Simulation summary

C2H7NS [Cc] by r2SCAN+rVV10 => calculated smallest direct gap 3.990 eV
Ga$_{3}$In$_{2}$SbN$_{3}$As$_{3}$ [P31m, #157] by DFT-r2SCAN => density of states within about 0.4 eV of the Fermi level 0.254 states/eV per atom
Y$_{5}$NiTe$_{4}$ [I4/m, #87], in the unit cell of Y$_{5}$NiSe$_{4}$ by DFT-PBEsol => density of states within about 0.2 eV of the Fermi level 0.604 states/eV per atom, shear modulus (Hill average) 47.10 GPa, Young's modulus (Hill average) 125.8 GPa, elastic constant C11 250.5 GPa, elastic constant C12 90.35 GPa, elastic constant C13 39.49 GPa
CsCuBr$_{3}$ [I4/mmm, #139], +2.4% strain applied along the [001] axis by DFT-HSE06 => mean transverse strain -0.322 %
Mo$_{5}$V [C2/m, #12] by DFT-PBEsol => volume 14.9 Å³/atom
Ti$_{3}$Ni$_{3}$PtAs$_{4}$ [Cm, #8] by DFT-PBEsol => volume 16.2 Å³/atom
YFe$_{2}$Ge$_{2}$ [I4/mmm, #139] by DFT-r2SCAN (remark: doubtful: it relaxed to a cell whose proportions differ from the given one's by over 8%) => net moment 1.06 μB/atom
La$_{2}$YAg$_{3}$O$_{6}$ [C2/m, #12] by DFT-PBEsol => volume 18.0 Å³/atom
Ag$_{2}$CdSiSTe$_{3}$ [Cm, #8] by DFT-PBEsol (remark: doubtful) => hole mass (harmonic mean over directions) 0.488 m_e
Y$_{4}$CoRh$_{5}$Sn$_{4}$ [Pm, #6] by PET-OMat-S (machine-learned potential) (remark: without LO-TO splitting) => top optical phonon 209 cm-1
Zr3O [R-3c] by r2SCAN+SOC => volume 18.0 Å³/atom; vs experiment: volume 17.83 Å³/atom (diffraction)
HfTaW2Si4 [Pmmm] by DFT-r2SCAN => density 11.41 g/cm³, mean distance to the nearest neighbour 2.581 Å, lattice constant a 3.392 Å, lattice constant b 4.593 Å, lattice constant c 7.840 Å, mean distance from the Ta site to its 4 nearest neighbours 2.558 Å